Formula, Symmetry, Case, observed, Method, Remark, Result
Nd2Zn2Ga3, Cmcm, -, -, r²SCAN, -, shear modulus G 53 GPa; tensile modulus 129 GPa
NaIn5S8, F-43m, -, -, r2SCAN+rVV10, -, "r2SCAN-BTE phonon thermal conductivity at 300 K, maximised over all directions 1.80 W m⁻¹ K⁻¹; κL/κL,bulk for 50 nm grains at 300 K (r2SCAN+vdW) 58.7 %"
Th4ZnGa3, Imm2, -, -, r²SCAN, -, volume 26 Å^3/atom
CaVF5, C2/c, -, -, r²SCAN, -, maximum local moment m_max 1.50 Bohr magnetons; magnetisation μ0M 0.00 T; energy gain of the FM state over the most stable alternative spin configuration -4.2 meV per magnetic atom
Bi5Fe2O12, C2/m, -, -, r²SCAN, "only rough, in a semimetal", "Ep,mid/Ep,max of the three principal plasma energies 0.64"
PrNiAs, P6_3/mmc, -, -, r²SCAN, -, ρph(300 K) along the best-conducting direction (r2SCAN) 40.02 uOhm cm
Tl2BaTe2, P-3m1, temperature: 300, -, Boltzmann equation in r2SCAN+rVV10, -, "r²SCAN+rVV10 κl,avg at T = 300 K 0.90 W m⁻¹ K⁻¹; lowest principal lattice thermal conductivity at 300 K from the phonon Boltzmann equation with r2SCAN force constants 0.64 W m⁻¹ K⁻¹; anisotropy factor κ_lat(max)/κ_lat(min) at T = 300 K from the BTE with the r2SCAN meta-GGA 1.65; average phonon linewidth-to-frequency ratio at 300 K from the Boltzmann transport equation with r2SCAN 2.40 %; proportion of κL due to wave-like phonon tunnelling at 300 K (Boltzmann equation, r2SCAN) 7.00 %"
BeAl2SiN4, I-42m, -, -, "derived from AMSET without the carriers' screening of phonons (r2SCAN's bands fitted to HSE06's, with spin-orbit coupling), and from the phonons' Boltzmann equation (r2SCAN+rVV10)", -, maximum p-type thermoelectric figure of merit at 900 K (κL scaled from 300 K) 0.045
MnV2O5, Cmcm, -, -, r²SCAN, -, theoretical density 3.78 g/cc; formation energy ΔEcp relative to the most competing phases 28 meV/atom; cohesive energy per atom 5.83 eV atom⁻¹
Y5Se4S, I4/mmm, -, -, r²SCAN, -, "minimum plasma frequency over polarization directions 3.46 eV; Ep,mid/Ep,max of the three principal plasma energies 1; flat-surface absorptance averaged over the solar spectrum 32 %; visible light transmission (VLT) at 10 nm film thickness 72 %; plasmonic quality factor −ε1/ε2 at 633 nm 1.83; reflectance at 633 nm 74 %"
zinc-blende CdS, F-43m, -, "refractive index = 2.5 (hawleyite, at 589 nm); CdS (P63mc): size of the birefringence = 0.03 (single crystal)", "an independent-particle absorption spectrum (r2SCAN, shifted to G0W0's gap)", -, photovoltaic efficiency limit for an absorber thickness of 30 nm 4.05 %; calculated energy of the absorption threshold above the fundamental gap 0.01 eV; optical birefringence at 589 nm 0.000; RI at 589 nm 2.42
SrPdTeO6, P-31c, "temperature: 600, bands: hse06, carriers: electrons, doping: 19", -, perturbation theory (r2SCAN), -, electronic relative permittivity εel provided to AMSET 4.5
MgMnTe2, P-4m2, -, -, Boltzmann equation in r2SCAN, without scattering by spins, κph anisotropy (most conductive over least conductive direction) at T = 300 K in r2SCAN 1.08; smallest principal value of the lattice thermal conductivity tensor at 300 K calculated with the r²SCAN functional 12.2 W m⁻¹ K⁻¹; directionally averaged lattice thermal conductivity κL at 300 K from the r2SCAN phonon BTE 12.51 W m⁻¹ K⁻¹
Ba2InNbO6, Fm-3m, -, -, HSE06, -, calculated minimum vertical gap between the valence and conduction bands 5.25 eV; calculated E_gap with SO coupling 5.20 eV; theoretical density 6.76 g/cc; formation energy ΔEcp relative to the most competing phases -55 meV/atom
Cu3PSe4, Pmn2_1, -, -, r²SCAN, -, magnetic moment per atom 0.0 μB per atom
GdCo2Ge2(103) surface, I4/mmm, -, -, r²SCAN, -, E_vac − EF 4.2 eV
Ni2Bi3, R-3c, -, -, r2SCAN+rVV10, -, ΔEf 0.0 eV atom⁻¹
HfCuSi2, P4/nmm, -, -, r²SCAN, -, magnetic moment per atom 0.0 μB per atom
SrCaAl2Si2N6, P1, -, -, HSE06 with spin-orbit coupling, -, CBM spin splitting (HSE06) 0.000 meV; HSE06+SOC band gap 4.63 eV; HSE06 spin splitting at the valence band maximum 2 meV; linear spin-splitting coefficient at the conduction band minimum (HSE06) 0.02 eV Å; difference between the minimum direct gap and the fundamental gap (HSE06+SOC) 0.00 eV; valley splitting energy at the top of the valence band with the HSE06 hybrid functional 0.000 meV
LaSbTe(210) surface, Pnma, -, -, r2SCAN+rVV10, -, surface energy 0.8 J/m2
Bi2GeO5, Cmc2_1, -, "Bi2GeO5 (orthorhombic, Cmc21): optical gap = 3.35 eV (powder, nanostructure, from absorption edge near 370 nm, nanosheet microflowers, UV-vis diffuse reflectance)", HSE06, -, calculated minimum vertical gap between the valence and conduction bands 3.86 eV
fluorite-type NiSi2(110) surface, -, non-spin-polarized, NiSi2 (Fm-3m): work function = 5.03 eV, r²SCAN, -, E_vac − EF 4.6 eV
Zr4C3N, R-3m, -, -, "Meep, on r2SCAN", -, polarization extinction ratio (PER) of the wire grid at 365 nm 24.9 dB; WGP transmittance at 365 nm 67 %
KHf4Se8, R-3m, -, -, r²SCAN, -, magnetic moment per atom 0.0 μB per atom
La2MoO6, I4_1/acd, -, La2MoO6 (I-42m): volume = 14.85 Å³/atom (diffraction), r²SCAN, -, volume 15 Å^3/atom
Ni2SiO4, Fd-3m, -, -, HSE06, without scattering by spins, "HSE06 lattice thermal conductivity in the a direction at 300 K from the phonon BTE 26.12 W m⁻¹ K⁻¹; b-axis lattice thermal conductivity at 300 K (HSE06, phonon BTE) 26.12 W m⁻¹ K⁻¹; c-axis lattice thermal conductivity at 300 K from the Boltzmann transport equation with HSE06 26.12 W m⁻¹ K⁻¹; HSE06-BTE average κ_lat at 300 K with no isotope scattering 26.76 W m⁻¹ K⁻¹; highest principal lattice thermal conductivity at 300 K from the Peierls–Boltzmann equation with the HSE06 hybrid functional 26.12 W m⁻¹ K⁻¹"
Al3O3(PO4), R3m, -, -, Boltzmann equation in the hybrid HSE06, -, off-diagonal fraction κOD/κL at 300 K from phonon Boltzmann transport at the HSE06 level 3.08 %; anisotropy factor κ_lat(max)/κ_lat(min) at T = 300 K from the BTE with the HSE06 hybrid functional 1.01; lowest principal lattice thermal conductivity κ_lat at T = 300 K with the HSE06 hybrid functional 13.96 W m⁻¹ K⁻¹; average phonon linewidth as a percentage of frequency at 300 K from a BTE calculation at the HSE06 level 1.27 %; direction-averaged lattice thermal conductivity κ_lat at 300 K from the HSE06 phonon BTE 14.04 W m⁻¹ K⁻¹
ScAl3N4(011) surface, Amm2, -, -, r²SCAN, may be polar, surface energy 2.6 J/m2
L10 MnGa, P4/mmm, "j: 1.2, double counting: fixed, kelvin: 600, wavelength: 300", -, r2SCAN+DMFT at 600 K with J = 1.2 eV and a fixed double counting, -, "paramagnetic gap from the DMFT optics calculation 0.0 eV; DMFT-calculated reflectivity R at λ = 300 nm 54 %; α_DMFT(λ = 300 nm) 122.0 per μm; conductivity spectral weight from 0 to 0.5 eV in DMFT, normalised to its band-theory value 41 %; DMFT solar absorptance of a flat metal surface 41 %; DMFT luminous transmittance of a 10 nm thick metallic film 19 %"
WNiB2, Amm2, -, -, r²SCAN, -, incompressibility 312 GPa
Mg3ZnTe4, P-43m, -, -, "MPB, on r2SCAN with the gap of HSE06", -, shortest anomalous-dispersion wavelength λ_min of a waveguide 804 nm
beta-Ga2O3, -, -, refractive index = 1.92 (at 589 nm), "r2SCAN with independent particles and HSE06's gap, at long wavelengths", -, long-wavelength birefringence in the independent-particle approximation 0.025; independent-particle refractive index in the long-wavelength limit 1.86